Q: What does DFT-LDA give for NbAlCa2O6 (P2_1/c)?
A: The cell length a is 5.284 Å, the b lattice parameter is 5.371 Å, the c lattice constant is 9.169 Å and the β is 125.01 deg.
Experimentally, it has a = 5.378, b = 5.416 Å (diffraction, on the paper's own axes).

Q: What does vdW-DF3-opt2 give for rutile-type zinc fluoride?
A: The cell length a is 4.732 Å and the c lattice constant is 3.156 Å.
Measurements on it find a = 4.73, c = 3.15 Å (C4 (rutile) type).

Q: What does optB88-vdW give for Cd4As2Br3 (Pa-3)?
A: The cell length a is 12.778 Å.
When it is measured, a = 12.625 Å (150 K, diffraction).

Task: estimate the B3LYP result for manganese phosphorus trisulfide (MnPS3) (C2/m) (remark: it relaxed far from the starting structure).
Answer: cell length a 6.192 Å, b lattice parameter 10.724 Å, c lattice constant 11.125 Å and β 103.41 deg
In experiments on it, a = 6.08 Å (on the paper's own axes).